Compound & Space group & Case & Theory & Remark & Result & experiment \\
\hline
Ni$_2$ScSi & P6$_3$/mmc & neutral nickel antisite on the silicon site (NiSi), 32-atom cell & HSE06 hybrid DFT & - & density of states within about 0.4 eV of the Fermi energy 0.421 states/eV per atom & - \\
PdPt$_6$V & P4/mmm & neutral vanadium antisite on the palladium site, 32-atom cell & DFT (PBEsol) & - & density of states within about 0.4 eV of the Fermi energy 1.053 states/eV per atom; electron spin polarization in an energy window around E$_F$ 1.97 % & - \\
AlInLa & Pnma & - & HSE06 hybrid DFT & - & density of states within about 0.4 eV of the Fermi energy 0.554 states/eV per atom; Voigt–Reuss–Hill shear modulus 38.55 GPa; E$_{Hill}$ 95.66 GPa; VRH Poisson's ratio 0.241 & - \\
Sc$_{10}$Ge$_3$Te$_3$ & P-62m & neutral vacancy on the scandium sublattice (VSc) (next to 2 Ge, 10 Sc and 3 Te), 32-atom cell & vdW-DF3-opt2 & - & density of states within about 0.4 eV of the Fermi energy 0.898 states/eV per atom & - \\
La5Ru2Sn & Fmmm & Zr substituting for La (4-fold site), 1 in 20 & r2SCAN meta-GGA & - & density of states within about 0.4 eV of the Fermi energy 0.868 states/eV per atom & - \\
A15 Mo$_3$Ge & - & niobium substitutional on germanium (NbGe), 1 in 8 & r²SCAN+SOC & - & density of states within about 0.4 eV of the Fermi energy 0.533 states/eV per atom & - \\
LaRhZn11 & P-1 & neutral H interstitial, 26-atom cell & r2SCAN meta-GGA & - & density of states within about 0.4 eV of the Fermi energy 0.319 states/eV per atom & - \\
Sn$_2$FeZr$_6$ & P-62m & - & DFT (PBEsol) & - & density of states within about 0.4 eV of the Fermi energy 1.042 states/eV per atom & - \\
Al$_4$YMg & P-3m1 & gold substitutional on magnesium (AuMg), 1 in 6 & TM & - & density of states within about 0.4 eV of the Fermi energy 0.442 states/eV per atom & - \\
Mg5Y3 & Cmmm & Ca substituting for Mg (site 3 of 3), 1 in 20 & SG4 & - & density of states within about 0.4 eV of the Fermi energy 0.868 states/eV per atom & - \\
Al$_7$AuSr$_2$ & P4mm & neutral gold interstitial ($\mathrm{Au_{i}}$), 40-atom cell & r²SCAN+SOC & - & density of states within about 0.4 eV of the Fermi energy 0.290 states/eV per atom & - \\
Ba4MgAg2 & P63/mmc & Au substituting for Ag, 1 in 12 & DFT (PBEsol) & - & density of states within about 0.4 eV of the Fermi energy 0.937 states/eV per atom & - \\
W$_3$NbS$_7$Se & Cm & antimony substitutional on sulfur (SbS) (site 4 of 7), 1 in 14 & r2SCAN meta-GGA & - & density of states within about 0.4 eV of the Fermi energy 0.264 states/eV per atom & - \\
Ba3Sr3AgZn2 & P31m & - & MS1 & - & density of states within about 0.4 eV of the Fermi energy 1.230 states/eV per atom & - \\
Co$_2$CuTe$_4$ & I4$_1$/amd & neutral tellurium antisite on the copper site (TeCu), 28-atom cell & r²SCAN+rVV10 & - & density of states within about 0.4 eV of the Fermi energy 0.391 states/eV per atom & - \\
Ag$_3$Pt & Pm-3m & nickel substitutional on silver (NiAg), 1 in 24 & r2SCAN meta-GGA & - & density of states within about 0.4 eV of the Fermi energy 0.340 states/eV per atom; electron spin polarization in an energy window around E$_F$ -16.29 %; total spin magnetic moment of the cell 1.113 μ_B; largest local magnetic moment (spin contribution) 0.921 μ_B & - \\
Al$_5$Ga & P-3m1 & neutral gallium antisite on the aluminum site (GaAl) (site 1 of 3), 24-atom cell & r2SCAN meta-GGA & - & density of states within about 0.4 eV of the Fermi energy 0.379 states/eV per atom & - \\
CoMnGe & P31m & - & rev-vdW-DF2 & - & density of states within about 0.4 eV of the Fermi energy 0.709 states/eV per atom; electron spin polarization in an energy window around E$_F$ -28.43 %; largest local magnetic moment (spin contribution) 3.071 μ_B & CoMnGe (hexagonal Ni2In-type, P63/mmc): ordered moment = 2.4 μB (for Mn, NMR) \\
NbSrO$_3$ & R-3c & - & DFT (PBEsol) & doubtful & density of states within about 0.4 eV of the Fermi energy 0.293 states/eV per atom & - \\
CuPd$_3$Se$_6$ & R3 & sulfur substitutional on selenium (SSe) (site 1 of 2), 1 in 24 & DFT (PBEsol) & - & density of states within about 0.4 eV of the Fermi energy 0.434 states/eV per atom & - \\
NiPt$_2$Hf & P4/mmm & gold substitutional on nickel (AuNi), 25% Au & vdW-DF3-opt2 & - & density of states within about 0.4 eV of the Fermi energy 0.510 states/eV per atom & - \\
Fe$_2$Mg & Fd-3m & neutral vacancy on the iron sublattice (VFe), 24-atom cell & GAM & - & density of states within about 0.4 eV of the Fermi energy 0.957 states/eV per atom; electron spin polarization in an energy window around E$_F$ -61.93 %; largest local magnetic moment (spin contribution) 2.816 μ_B & - \\
Mg$_7$Sb & P-6m2 & indium substitutional on magnesium (InMg) (site 2 of 3), 1 in 42 & optB88-vdW & - & density of states within about 0.4 eV of the Fermi energy 0.376 states/eV per atom & - \\
GaIr$_2$YCa & C2 & neutral vacancy on the iridium sublattice (VIr), 35-atom cell & optPBE-vdW & - & density of states within about 0.4 eV of the Fermi energy 0.521 states/eV per atom & - \\
W$_3$TaS$_2$Se$_6$ & Pm & arsenic substitutional on selenium (AsSe) (site 5 of 6), 1 in 12 & TASK & - & density of states within about 0.4 eV of the Fermi energy 0.337 states/eV per atom & - \\
LaLuO$_2$ & R-3m & neutral vacancy on the oxygen sublattice (VO), 28-atom cell & v2-sregTM & - & density of states within about 0.4 eV of the Fermi energy 0.273 states/eV per atom & - \\
AlPt$_7$Ge$_2$ & I4/mmm & antimony substitutional on germanium (SbGe), 1 in 6 & DFT (PBEsol) & - & density of states within about 0.4 eV of the Fermi energy 0.412 states/eV per atom & - \\
ordered ZrW$_{0.5}$Mo$_{0.5}$C$_2$ & P2/m & neutral vacancy on the zirconium sublattice (VZr) (site 1 of 2), 32-atom cell & DFT (PBEsol) & - & density of states within about 0.4 eV of the Fermi energy 0.331 states/eV per atom & - \\
GaNi$_{14}$Mo & P4/mmm & platinum substitutional on nickel (PtNi) (site 1 of 5), 1 in 28 & OFR2 & - & density of states within about 0.4 eV of the Fermi energy 1.294 states/eV per atom; electron spin polarization in an energy window around E$_F$ -35.22 %; total spin magnetic moment of the cell 8.996 μ_B; largest local magnetic moment (spin contribution) 0.707 μ_B & - \\
Pd2Si & P-62m & Mn substituting for Si (site 1 of 2), 16.7% Mn & DFT-LDA & - & density of states within about 0.4 eV of the Fermi energy 0.351 states/eV per atom; electron spin polarization in an energy window around E$_F$ 9.21 %; total spin magnetic moment of the cell 4.587 μ_B; largest local magnetic moment (spin contribution) 3.851 μ_B & - \\
CsCl-type nickel monoaluminide & - & chromium substitutional on nickel (CrNi), 6.25% Cr & r2SCAN meta-GGA & - & density of states within about 0.4 eV of the Fermi energy 0.431 states/eV per atom; electron spin polarization in an energy window around E$_F$ -8.93 %; total spin magnetic moment of the cell 3.751 μ_B; largest local magnetic moment (spin contribution) 3.057 μ_B & - \\
ordered ZrPtGa$_{0.5}$Al$_{0.5}$ & P-6m2 & mercury substitutional on gallium (HgGa), 1 in 6 & r²SCAN+rVV10+SOC & - & density of states within about 0.4 eV of the Fermi energy 0.600 states/eV per atom & - \\